Formula	Symmetry	System	Theory	Remark	Result	measured
PbS8SnW2	P1, #1	-	r²SCAN+rVV10	-	ΔE_f -0.41 eV per atom	-
CaK2O4Sn	P2/m, #10	-	r²SCAN+D3(BJ)	-	mean clamped-ion dielectric constant 3.336; orientationally averaged refractive index in the long-wavelength limit 1.827	-
As2Ca2Sr	P-3m1, #164	-	PBEsol+D3(BJ)	-	mean clamped-ion dielectric constant 7.438; orientationally averaged refractive index in the long-wavelength limit 2.727; refractive index difference n_e − n_o 0.104	-
MoRhRuW	Pmmm, #47	-	r²SCAN	without LO-TO splitting	highest-frequency Γ mode without LO–TO splitting 225 cm⁻¹	-
Ba2O6SnTa	Fm-3m, #225	-	HSE06	-	near-Fermi-level density of states (DOS, window half-width ≈ 0.2 eV) 0.184 states/eV per atom; G_H 69.22 GPa; polycrystalline Young's modulus (Hill) 178.8 GPa; C11 250.1 GPa; C12 89.48 GPa; C44 62.67 GPa	-
Ga5N4Sb	R3m, #160	-	PBEsol	-	V/N 14.2 A^3/atom	-
AlGaPbTe4	P4/nbm, #125	-	PBEsol	-	C33 75.55 GPa; C44 20.25 GPa; Hill-averaged Poisson ratio 0.268; longitudinal sound speed in the polycrystalline material 2.969 km s⁻¹; isotropic aggregate V_S 1.671 km s⁻¹; Θ_D (elastic) 176.4 K	-
LiNiO2	P21/c	-	LDA+U+SOC	-	highest spin magnetic moment among all atomic sites 0.959 Bohr magnetons; max. abs. orbital moment on a single atom 0.087 Bohr magnetons	-
chalcopyrite copper indium telluride	-	-	r²SCAN	without LO-TO splitting	highest-frequency Γ mode without LO–TO splitting 170 cm⁻¹	-
GeInTe	R-3m, #166	-	r²SCAN+rVV10	-	ΔE_f -0.25 eV per atom	-
beta-tungsten monoboride	Cmcm, #63	-	HISS	-	lowest zone-centre optic mode frequency (negative when imaginary) 166.8 cm⁻¹	-
Ta6AgAu3	Amm2	-	PBEsol	-	V/N 17.2 A^3/atom	-
CdI2-type silicon disulfide	P-3m1, #164	+2.25% uniaxial strain along [11-20], other dimensions held	PET-OMAD-S+D3(BJ) (machine-learned potential)	without LO-TO splitting	highest-frequency Γ mode without LO–TO splitting 568 cm⁻¹	unstrained SiS2 (bulk chain structure of edge-sharing tetrahedra, Ibam): highest zone-centre phonon = 630 cm⁻¹ (Raman)
MoNb2Zn	P4/mmm, #123	-	MACE-MPA-0 (machine-learned potential)	-	G_H 63.32 GPa; polycrystalline Young's modulus (Hill) 169.1 GPa; C11 272.6 GPa; C12 140.2 GPa; C13 117.9 GPa; C33 244.0 GPa	-
AsMg2P3Sn2	C2, #5	-	SOGGA	-	orientationally averaged effective hole mass (harmonic average) 0.231 mₑ; G_H 23.86 GPa; polycrystalline Young's modulus (Hill) 63.13 GPa; Hill-averaged Poisson ratio 0.323; longitudinal sound speed in the polycrystalline material 4.944 km s⁻¹	-
beta-molybdenum monoboride	Cmcm, #63	+3.6% biaxial strain in the (100) plane	r²SCAN	-	V/N 10.8 A^3/atom	unstrained MoB (I41/amd): volume = 10.23 Å³/atom (diffraction)